Computed values

Within r2SCAN+rVV10, Sb4Se5S [P21/m] is found to have a mean atomic volume of 27 Å³/atom.
Within DFT-r2SCAN, triclinic Na4NbO5 [P-1] is found to have a calculated density of 3.53 g/cm^3, a decomposition energy (negative if stable) of 62 meV/atom and an atomization energy per atom of 4.62 eV/atom.
VO [Pmmn] was studied in DFT-HSE06, where its calculated bandgap energy equals 3.3 eV.
monoclinic InVO4 (indium vanadate) [P2_1] was studied in DFT-r2SCAN, where its mean atomic volume equals 11 Å³/atom. As measured, InVO4 (Cmcm) has a volume of 13.53 Å³/atom (diffraction).
Within DFT-r2SCAN, Mn3Fe2Ge [P2/c] is found to have a G-modulus of 56 GPa and a Young's modulus (Y) of 144 GPa.
The (0001) surface of MnSnO3 [R3c] was studied in r2SCAN+U, where its E_surf equals 1.1 J/m².
Within r2SCAN+U, monoclinic MnMoF5(11-2) [C2/c] is found to have an E_surf of 0.5 J/m².
Within DFT-r2SCAN, Zn3WO5 [Pmc21] is found to have a net magnetization of 0.0 μB per atom.
Within DFT-r2SCAN, BaTiSnO5 [R3m] (no spin) is found to have a calculated density of 6.26 g/cm^3 and an atomization energy per atom of 5.78 eV/atom.
Within r2SCAN+rVV10, Ti2O3(SO4) [Cccm] is found to have a mean atomic volume of 13 Å³/atom.
Within DFT-r2SCAN, tetragonal Fe2OsAl [P4/nmm] is found to have an enthalpy of formation of -0.2 eV/atom.
Within r2SCANh, rhombohedral FeVO3 [R3c] is found to have a calculated bandgap energy of 1.6 eV.
Within r2SCAN+rVV10, orthorhombic TiSi2N4 [Pnma] is found to have a mean atomic volume of 11 Å³/atom.
Within DFT-r2SCAN, monoclinic MgBe5P4 [P2/m] is found to have a mean atomic volume of 14 Å³/atom.
Within r2SCAN+U, monoclinic Mg10Mn2V3O15 [Cm] is found to have a bulk elastic modulus of 168 GPa.
Within DFT-r2SCAN, InWN3 [C2/c] is found to have a calculated density of 8.35 g/cm^3, a decomposition energy (negative if stable) of 77 meV/atom and an atomization energy per atom of 5.19 eV/atom.
The (031) surface of BaCaAu2As2 [Pnnm] was studied in r2SCAN+rVV10, where its E_surf equals 0.8 J/m².
Within DFT-HSE06, ilmenite-type cadmium metastannate is found to have a calculated bandgap energy of 2.8 eV. Measurements on it find a band gap of 3.07 eV (ilmenite).
Within r2SCAN+rVV10, triclinic GeSi2Te5 [P-1] is found to have a mean atomic volume of 33 Å³/atom.
Within r2SCAN+rVV10, monoclinic GdCu3O3 [P2/c] is found to have a calculated density of 6.82 g/cm^3, a decomposition energy (negative if stable) of 57 meV/atom and an atomization energy per atom of 5.25 eV/atom.
Within r2SCAN+rVV10, triclinic Ta2CO7 [P-1] is found to have a calculated density of 6.61 g/cm^3, a decomposition energy (negative if stable) of 33 meV/atom and an atomization energy per atom of 7.01 eV/atom.
Within DFT-r2SCAN, hexagonal TaCo4Ge4 [P6_3mc] (remark: the magnetic order is undecided) is found to have a net magnetization of 0.2 μB per atom.
Within r2SCAN+U, CuNi2PtO5 [Cmmm] (remark: the magnetic order is undecided) is found to have a net magnetization of 0.0 μB per atom.
Cs5Ni2Fe3O10 [Cc] was studied in r2SCAN+U, where its calculated smallest direct gap equals 1.25 eV and its bandgap calculated with spin–orbit coupling (SOC) equals 0.94 eV.